{"formula": "Mg7Ga", "sg": "Fm-3m", "xc": "DFT-LDA", "average volume per atom [Å³ per atom]": 21}
{"formula": "ZrNbGe2Sb2", "sg": "P4mm", "case": "-1% biaxial strain in the (001) plane", "xc": "PBEsol+DMFT", "max. long-lived d moment (PM state) [μB]": 0.086, "instantaneous d-shell moment (maximum over sites) [μB]": 1.732, "quasiparticle mass enhancement 1/Z": 1.037}
{"formula": "NaLiZn2I6", "sg": "Cm", "xc": "PET-MAD-S 1.6 (machine-learned potential)", "average volume per atom [Å³ per atom]": 35}
{"formula": "ZrPtNi4", "sg": "F-43m", "case": "at a pressure of 2.5 GPa", "xc": "HSE", "electronic density of states near the Fermi level (within about 0.2 eV) [states/eV per atom]": 0.567}
{"formula": "GaAl2P2As", "sg": "P3m1", "case": "at a pressure of 1 GPa", "xc": "HSE", "calculated bandgap energy [eV]": 2.1}
{"formula": "Mg2Cd2Se3S", "sg": "Pmm2", "xc": "GGA-PBEsol", "average volume per atom [Å³ per atom]": 21}
{"formula": "CGe7", "sg": "Pmm2", "xc": "GGA-PBEsol", "aggregate shear-wave velocity VS [km s⁻¹]": 3.179, "elastic Debye temperature θD [K]": 388.0}
{"formula": "HfZr5C3N3", "sg": "P3m1", "xc": "HSE", "remark": "doubtful: it includes the strain energy of another functional's geometry", "E_f [eV/atom]": -1.3}
{"formula": "Na2TiWN4", "sg": "I-4", "xc": "GGA-PBEsol", "average volume per atom [Å³ per atom]": 15}
{"formula": "Ta3W2N5", "sg": "P-6m2", "case": "in the unit cell of Ta3Nb2N5", "xc": "HSE", "calculated bandgap energy [eV]": 0.0}
{"formula": "SrCaSc4O8", "sg": "F-43m", "xc": "MS1", "E_f [eV/atom]": -3.5}
{"formula": "Mg2RhAl2In", "sg": "C2/m", "xc": "HSE", "E_f [eV/atom]": -0.4}
{"formula": "Li4CuNCl2", "sg": "Immm", "xc": "r²SCAN+SOC", "E_f [eV/atom]": -1.2}
{"formula": "BaSrGe", "sg": "F-43m", "xc": "DFT-LDA", "arithmetic mean of the Voigt and Reuss shear moduli [GPa]": 11.03, "VRH-averaged elastic modulus E [GPa]": 29.02, "c11 [GPa]": 51.25, "c12 [GPa]": 13.65, "c44 [GPa]": 7.60, "Poisson's ratio νH in the Hill approximation": 0.315}
{"formula": "Al4GaN5", "sg": "Immm", "xc": "GGA-PBEsol", "total (electronic + ionic) dielectric constant": 22}
{"formula": "YRuGa", "sg": "P-62m", "case": "in the unit cell of ScRuGa", "xc": "r²SCAN", "calculated bandgap energy [eV]": 0.0}
{"formula": "HfRe3S6Te2", "sg": "P3m1", "xc": "vdW-DF3-opt2", "E_f [eV/atom]": -0.5}
{"formula": "ε-TiO", "xc": "AM05+U", "electronic density of states near the Fermi level (within about 0.2 eV) [states/eV per atom]": 0.114}
{"formula": "ZnTa2O6", "sg": "C2/m", "xc": "r²SCAN", "E_f [eV/atom]": -2.7}
{"formula": "Sc3Sn", "sg": "P63/mmc", "xc": "HSEsol", "calculated bandgap energy [eV]": 0.0}
{"formula": "tetragonal SrTiO3", "xc": "TASK", "calculated direct gap Eg,dir [eV]": 2.728, "experiment": "band gap 3.26 eV (perovskite, single crystal, 3 K, optical absorption)"}
{"formula": "SrRu2S4O2", "sg": "C2", "case": "under biaxial strain of -1% in the (001) plane", "xc": "GGA-PBEsol", "average volume per atom [Å³ per atom]": 18}
{"formula": "Y2LuAlO", "sg": "P4/mmm", "xc": "r²SCAN", "average volume per atom [Å³ per atom]": 20}
{"formula": "RhTaO4", "sg": "I41md", "xc": "r²SCAN", "E_f [eV/atom]": -2.2}